When RhSnSbO6 (P42nm, No. 102) is calculated with DFT-r2SCAN, the B_0 is 223 GPa.

We ran r²SCAN+U on Rb2NpO4 (I4/mmm, No. 139) and found that its B_0 is 57 GPa.

We ran DFT-r2SCAN on ordered Ge0.5Si2.5As2 (C2/m, No. 12) and found that its B_0 is 35 GPa.

When CdGa2GeN4 (I-42m) is calculated with r²SCAN+rVV10, the B_0 is 184 GPa.

We ran r²SCAN+rVV10 on cadmium diphosphide (P43212, No. 96) and found that its B_0 is 67 GPa.

When CsRbGa2TaO5(AsO4) (P212121) is calculated with DFT-r2SCAN, the B_0 is 38 GPa.

We ran r²SCAN+D4 on W3Se2S4 (P-3m1, No. 164) and found that its B_0 is 55 GPa.

We ran DFT-r2SCAN on WB (P63/mmc) and found that its B_0 is 317 GPa. In experiments on WB (I41/amd), the bulk modulus is 381 GPa (powder, radial X-ray diffraction in a diamond anvil cell to 36 GPa).

We ran DFT-r2SCAN on niobium(III) fluoride (Pm-3m, No. 221) and found that its B_0 is 103 GPa.

We ran r²SCAN+U on Zn3MnO4 (P3m1, No. 156) and found that its B_0 is 140 GPa.

We ran r²SCAN+rVV10 on yttrium orthoniobate (P2/c, No. 13) and found that its B_0 is 166 GPa.

We ran DFT-r2SCAN on Sc2Te (Pnma) and found that its B_0 is 73 GPa.

When RbPrSe4 (P4/nbm) is calculated with r²SCAN+rVV10, the B_0 is 37 GPa.

When KAg3Au2 (P6/mmm, No. 191) is calculated with DFT-r2SCAN, the B_0 is 69 GPa.

When TiSiAs (P4/nmm, No. 129) is calculated with DFT-r2SCAN, the B_0 is 135 GPa.

We ran DFT-r2SCAN on 2H-copper(I) aluminate and found that its B_0 is 188 GPa. In the lab, CuAlO2 (R-3m) shows a bulk modulus of 200 GPa (high-pressure X-ray diffraction).

When KTh2Si6N11 (P4bm) is calculated with DFT-r2SCAN, the B_0 is 152 GPa.

We ran DFT-r2SCAN on Ta3O2 (P4/mmm, No. 123) and found that its B_0 is 235 GPa.

We ran r²SCAN+U on PbVO3 (P4mm, No. 99) and found that its B_0 is 65 GPa.

When Nb3TeIBr3Cl3 (P3m1, No. 156) is calculated with r²SCAN+rVV10, the B_0 is 26 GPa.

When AgZn3 (Pnma, No. 62) is calculated with DFT-r2SCAN, the B_0 is 100 GPa.

When Mg2Hf2Te4IBr3 (P-3m1, No. 164) is calculated with r²SCAN+rVV10, the B_0 is 22 GPa.

When NaYB8 (Cmmm, No. 65) is calculated with DFT-r2SCAN, the B_0 is 155 GPa.

We ran DFT-r2SCAN on CaZr3N4 (Pm-3m, No. 221) and found that its B_0 is 229 GPa.

We ran r²SCAN+U on OsVO4 (Cmmm, No. 65) and found that its B_0 is 246 GPa.

We ran DFT-r2SCAN on LuPt2Ga2 (P-3m1, No. 164) and found that its B_0 is 129 GPa.

When K2NaWF6 (Fm-3m) is calculated with r²SCAN+U, the B_0 is 48 GPa.

We ran DFT-r2SCAN on Ga2Ti2O7 (C2/m, No. 12) and found that its B_0 is 154 GPa.

We ran DFT (LDA) on Hf3VB8 (P6/mmm) and found that its B_0 is 282 GPa.

When Ba2NbSbO6 (R3, No. 146) is calculated with DFT-r2SCAN, the B_0 is 55 GPa.

We ran DFT-r2SCAN on NpNbO6 (R-3, No. 148) and found that its B_0 is 34 GPa.

When Mg2HfN2 (P-3m1) is calculated with r²SCAN+rVV10, the B_0 is 126 GPa.